DFT results

r2SCAN run on YScIn2N4 [R3m], +3% biaxial strain in the (0001) plane finished: mean atomic volume = 13 A^3/atom
rev-vdW-DF2 run on ZnCN2 [R-3m, rhombohedral] finished: mean atomic volume = 11 A^3/atom [lab value: ZnCN2 (I-42d): volume 13.16 Å³/atom (293 K, diffraction)]